Calculations on orthorhombic Si<sub>2</sub>Te (Cmcm) with r2SCAN+rVV10 yield a bulk modulus of 38 GPa. Calculations on tetragonal Ga<sub>2</sub>SiTe (I-42d) with strained cells' levels (r2SCAN, without spin-orbit coupling) yield an electrons' deformation potential of 2.3 eV. Calculations on the (110) surface of TcFe6Ge (Cmmm) with r²SCAN yield a surface energy of 2.1 J/m². With r²SCAN, we obtain for monoclinic SrLaZnRuO<sub>6</sub> (P2<sub>1</sub>) a net moment of 0.0 μB per atom. With r2SCAN+rVV10, we obtain for orthorhombic Zr<sub>2</sub>Ga<sub>3</sub> (Fdd2) a shear modulus of 78 GPa and a Young's modulus of 193 GPa. With HSE06, we obtain for CdZn2Se3 (Cc) a calculated least direct gap of 2.07 eV. Calculations on monoclinic LuNbO<sub>4</sub> (C2/c) (temperature: 300) with Boltzmann equation in PET-MAD, on a structure that the potential relaxed and DFT didn't yield a share of the lattice thermal conductivity that is tunnelling between modes at 300 K by the Boltzmann equation in a learned potential of 7.88 %, a share of the heat-carrying phonons' scattering that is by four-phonon collisions at 300 K by the Boltzmann equation in a learned potential of 4.7 %, a free path beyond which half of the heat is carried at 300 K by the Boltzmann equation in a learned potential of 20.6 nm, a lattice thermal conductivity along a at 300 K by the Boltzmann equation in a learned potential of 5.55 W/(m K), a lattice thermal conductivity along b at 300 K by the Boltzmann equation in a learned potential of 3.70 W/(m K) and a lattice thermal conductivity along c at 300 K by the Boltzmann equation in a learned potential of 5.39 W/(m K). With r²SCAN, we obtain for α-ThSi2-type LaGe2 (I41/amd) a shear modulus of 18 GPa and a Young's modulus of 49 GPa. Calculations on rhombohedral TbAgO<sub>2</sub> (R-3m) with r²SCAN (remark: 4f moments left out) yield a net moment of 0.0 μB per atom. With Boltzmann equation in r2SCAN, we obtain for orthorhombic K<sub>2</sub>S<sub>3</sub> (Cmc2<sub>1</sub>) a share of the lattice thermal conductivity that is tunnelling between modes at 300 K by the Boltzmann equation in r2SCAN of 19.12 %, a ratio of the best direction's lattice thermal conductivity to the worst's at 300 K by the Boltzmann equation in r2SCAN of 1.24, a lattice thermal conductivity in r2SCAN at 300 K in the worst direction of 0.80 W/(m K), a mean width of the phonons, as a share of their frequency, at 300 K by the Boltzmann equation in r2SCAN of 4.58 % and a mean lattice thermal conductivity at 300 K by the Boltzmann equation in r2SCAN of 0.92 W/(m K). With r²SCAN, we obtain for tetragonal HfCuSi<sub>2</sub> (P4/nmm) a calculated band gap of 0.0 eV. Calculations on cubic Zn<sub>3</sub>MnSe<sub>4</sub> (P-43m) with HSE06 yield a calculated least direct gap of 2.46 eV and a calculated band gap with spin-orbit coupling of 2.40 eV. Calculations on orthorhombic ZnAlAsS (Pmn2<sub>1</sub>) with r2SCANh yield a volume of 21 Å³ per atom. Calculations on K3Nb(O2)4 (I-42m) with r²SCAN yield a volume of 15 Å³ per atom. Calculations on trigonal Cd<sub>3</sub>Te<sub>2</sub>S (P3m1) with r2SCAN's bands fitted to HSE06's (with spin-orbit coupling) yield a band gap of the bands used, in HSE06 with spin-orbit coupling of 0.68 eV. With HSE06, on the structure from r2SCAN+U, we obtain for monoclinic Ni<sub>2</sub>Mn<sub>3</sub>O<sub>8</sub> (C2/m) an electronic permittivity of 6.18. Calculations on tetragonal Y<sub>2</sub>Sc<sub>2</sub>Ga<sub>2</sub>O (I4/mmm) with r²SCAN yield a free path beyond which half of the heat is carried at 300 K by the Boltzmann equation in r2SCAN of 41.4 nm and a share of the heat-carrying phonons' scattering that is by four-phonon collisions at 300 K by the Boltzmann equation in r2SCAN of 9.0 %. Calculations on Ti3B4 (Immm) with isotropic Eliashberg theory in r2SCAN yield a superconducting temperature by isotropic Eliashberg theory of 0.0 K. With r²SCAN, we obtain for monoclinic ScZr<sub>4</sub>Te<sub>8</sub> (C2/m) a root-mean-square Fermi velocity of 3.79 10⁵ m/s. With HSE06, we obtain for TlCuF6 (R-3) (temperature: 300) a share of the heat-carrying phonons' scattering that is by four-phonon collisions at 300 K by the Boltzmann equation in HSE06 of 15.9 % and a free path beyond which half of the heat is carried at 300 K by the Boltzmann equation in HSE06 of 40.9 nm. Calculations on tetragonal RbInTe<sub>2</sub> (I4/mcm) with G0W0 with spin-orbit coupling yield a calculated band gap of 2.1 eV. With derived from AMSET without the carriers' screening of phonons (r2SCAN's bands fitted to HSE06's, with spin-orbit coupling), and from the phonons' Boltzmann equation (r2SCAN), we obtain for orthorhombic Sr<sub>2</sub>Ge a peak figure of merit with holes at 900 K for the lattice scaled from 300 K of 0.68. In experiments on ZnAs2 (P21/c), the volume is 23.29 Å³/atom (diffraction). With r2SCAN+rVV10, we obtain for ZnAs2 (I4122) a volume of 21 Å³ per atom. Calculations on orthorhombic UHf<sub>4</sub>N<sub>6</sub> (Cmcm) with r²SCAN yield a width of the hyperbolic range of photon energy of 0.00 eV, a chroma C* of 21, a lightness L* of 53, a redness a* of 19, a yellowness b* of 8.1 and a least plasma energy over polarisations of 1.68 eV.